With LDA, we obtain for CdP2SnS6 (space group R-3) (R-3 atomic arrangement with 100% mixed pairs) (remark: doubtful: it includes the strain energy of another functional's geometry) an energy relative to the R3 order of 2.615 meV/atom.

With PBE+D3(BJ), we obtain for 1T-HfS2 (space group P-3m1) an elastic constant C33 of 44.51 GPa and an elastic constant C44 of 12.55 GPa.

With B3LYP, we obtain for YAl2N3 (space group Cm) a calculated band gap of 3.87 eV.

With rev-vdW-DF2, we obtain for Pb4SnSe4Te (space group R3m) a volume of 29.9 Å³/atom.

In the lab, BP (F-43m) shows a band gap of 2.1 eV (indirect). With GW (G0W0@PBE), we obtain for c-BP a calculated band gap of 1.92 eV.

Calculations on the Mn-Fe-Pt-Ni compound MnFePtNi (space group Pmmm) with LDA yield a net magnetic moment of 0.00 μB/atom.

With PBEsol, we obtain for BaPbTi2O6 (space group Amm2) (-0.75% biaxial strain in the (001) plane) an energy relative to the unstrained cell of 1.711 meV/atom and a mean in-plane stress, positive in tension of -2.642 GPa.

With non-SCC DFTB (tight binding), we obtain for beta-quartz SiO2 ((10-10) biaxial strain, ε∥ = +1.5%, ε⊥ = 0) an energy relative to the unstrained cell of 6.123 meV/atom and a mean in-plane stress, positive in tension of 4.897 GPa.

With PBEsol, we obtain for ordered MgS0.5Se0.25Te0.25 (space group Cmmm) a density of 3.769 g/cm³, a mean distance to the nearest neighbour of 2.693 Å, a lattice constant a of 7.719 Å, a lattice constant b of 10.88 Å, a lattice constant c of 3.860 Å and a mean distance from the Mg site to its 6 nearest neighbours of 2.727 Å.

Calculations on Al4PSb3 (space group Pmm2) (-1% biaxial strain in the (001) plane) with revPBE+D3 yield a hole mass (harmonic mean over directions) of 0.320 m_e.

Calculations on the La-Ca-Bi compound LaCaBi (space group I4/mmm) with PBEsol yield a volume of 32.0 Å³/atom.

With PBEsol, we obtain for ordered In0.75Al0.25Sb (space group Cm) ((010) biaxial strain, ε∥ = +3%, ε⊥ = 0) a calculated band gap of 0.00 eV.

With PBE, we obtain for NbZr3Si4 (niobium zirconium silicide) (space group Pmmm) (fixed NbTi3Si4 cell) a mean distance to the nearest neighbour of 2.602 Å and a mean distance from the Zr site to its 12 nearest neighbours of 2.787 Å.

Calculations on Mg2TiGeO6 (space group R3) with PBE yield a calculated band gap of 3.42 eV.

In the lab, RuAl (Pm-3m) shows a volume of 13.39 Å³/atom (diffraction). Calculations on B2 RuAl (space group Pm-3m) with PBE yield a volume of 13.5 Å³/atom.

Calculations on ordered MoS0.25Se1.75 (space group Pm) (uniaxially strained by +2.4% along [100], zero transverse strain) with rev-vdW-DF2 yield a hole mass (harmonic mean over directions) of 0.901 m_e, an energy relative to the unstrained cell of 6.168 meV/atom and a uniaxial stress, positive in tension of 3.865 GPa.